{"formula": "Nb2CuCo", "sg": "P4/mmm", "xc": "PBE", "mass per unit volume [g/cc]": 8.735, "avg. NN distance rNN [Å]": 2.688, "cell length a [Å]": 2.765, "cell length c [Å]": 7.666, "average Cu-site bond length (14 nearest neighbors) [Å]": 2.946}
{"formula": "BaPt2S3", "sg": "P4_12_12", "case": "-0.8% (001) biaxial strain", "xc": "PBE", "volume [Å³ per atom]": 24.1, "measured": "unstrained BaPt2S3 (P41212): volume = 23.55 Å³/atom (diffraction)"}
{"formula": "Cd4SSe2Te", "sg": "Pm", "case": "-1% (001) biaxial strain", "xc": "Stillinger-Weber (force field)", "E_strain [meV/atom]": 1.816, "mean in-plane stress σ∥ (positive = tensile) [GPa]": -1.039}
{"formula": "RuIrCo2", "sg": "C2/m", "xc": "r2SCAN", "electronic density of states near the Fermi level (within about 0.2 eV) [states/eV per atom]": 1.115, "average electron speed at the Fermi level [10⁵ m/s]": 3.773, "spin polarization around the Fermi energy [%]": -23.33, "largest atomic spin magnetic moment [Bohr magnetons]": 2.039}
{"formula": "Ti3VO8", "sg": "Cm", "xc": "PBEsol", "largest atomic spin magnetic moment [Bohr magnetons]": 0.614}
{"formula": "ZrVSe4", "sg": "Pc", "xc": "PW91", "calculated band gap Eg [eV]": 0.00}
{"formula": "LiRuIn2", "sg": "Fm-3m", "case": "(110)-plane biaxial strain: +4.5%, cell clamped out of plane", "xc": "PBE", "lowest optical-branch frequency at the BZ center (negative for an imaginary mode) [cm⁻¹]": 85.87}
{"formula": "alpha-CsSnI3", "sg": "Pm-3m", "case": "+0.8% uniaxial strain along [001]", "xc": "r2SCAN", "volume [Å³ per atom]": 49.0, "measured": "unstrained CsSnI3 (Pnma): volume = 43.59 Å³/atom (300 K, diffraction)"}
{"formula": "ilmenite-type MnNiO3", "sg": "R-3", "case": "+1.6% biaxial strain in the (0001) plane", "xc": "PBE", "magnetic moment per atom [μB per atom]": 0.20, "measured": "unstrained MnNiO3 (ilmenite, R-3): saturation moment per atom = 0.14 μB (approximate, per formula unit)"}
{"formula": "Hf2Sn2SeS7", "sg": "P1", "xc": "PBEsol", "d_max from S to its first coordination shell [Å]": 2.843}
{"formula": "LuAgS2", "sg": "I41/amd", "case": "+1.6% biaxial strain in the (100) plane, other dimensions held", "xc": "PBEsol", "lowest optical-branch frequency at the BZ center (negative for an imaginary mode) [cm⁻¹]": -38.55}
{"formula": "InP", "xc": "GW (G0W0@PBE)", "calculated direct band gap [eV]": 1.117, "measured": "band gap = 1.35 eV (sphalerite, at Γ)"}
{"formula": "Ni2HgSi", "sg": "P4/mmm", "xc": "PBE", "bulk modulus [GPa]": 135}
{"formula": "ordered MoSe0.5Te1.5", "case": "two-dimensional (2D) nanosheet", "xc": "MS2", "remark": "doubtful", "ionization potential (IP) [eV]": 5.25}
{"formula": "Al4Sb3P", "sg": "P-43m", "xc": "MACE-MPA-0 (machine-learned potential)", "modulus of rigidity (Hill average) [GPa]": 28.82, "Hill-averaged Young's modulus [GPa]": 74.20, "elastic constant C11 [GPa]": 84.27, "elastic constant C12 [GPa]": 45.06, "elastic constant C44 [GPa]": 37.32, "Voigt-Reuss-Hill Poisson ratio ν_VRH": 0.287}
{"formula": "Mg10AlAs", "sg": "Amm2", "xc": "RPBE", "electronic density of states near the Fermi level (within about 0.4 eV) [states/eV per atom]": 0.379}
{"formula": "ordered ZnS0.8Se0.2", "sg": "I-4m2", "case": "+2.4% (001) biaxial strain", "xc": "r2SCAN", "volume [Å³ per atom]": 20.5}
{"formula": "CCTO (CaCu3Ti4O12)", "case": "-0.75% (001) biaxial strain", "xc": "PBE", "mass per unit volume [g/cc]": 4.963, "avg. NN distance rNN [Å]": 2.001, "smallest first-neighbour distance of calcium [Å]": 2.597, "d_max from Ca to its first coordination shell [Å]": 2.620, "strain along the (001) plane normal [%]": 0.491}
{"formula": "Y2TaNbO8", "sg": "P2", "xc": "LDA", "calculated band gap Eg [eV]": 3.54}
{"formula": "Sn5ZnO6", "sg": "Pmm2", "case": "-1% uniaxial strain along [010]", "xc": "r2SCAN+D3(BJ)", "remark": "doubtful: the gap is so narrow that the bands may be inverted", "effective mass of electrons [m0]": 0.42}
{"formula": "V2BiO6", "sg": "P42/mnm", "xc": "PBE+U", "magnetic moment per atom [μB per atom]": 0.11}
{"formula": "PbMgSSe", "sg": "P3m1", "xc": "PET-MAD-S 1.6 (machine-learned potential)", "remark": "without LO-TO splitting", "ω_max(Γ) [cm⁻¹]": 255}
{"formula": "InLi7O4", "sg": "C2/m", "xc": "MACE-MPA-0 (machine-learned potential)", "lowest optical-branch frequency at the BZ center (negative for an imaginary mode) [cm⁻¹]": -204.4}
{"formula": "Fe4O3S3", "sg": "R32", "case": "pressure: 5 GPa", "xc": "PBE", "remark": "not the ground state", "ΔV/V [%]": -9.574}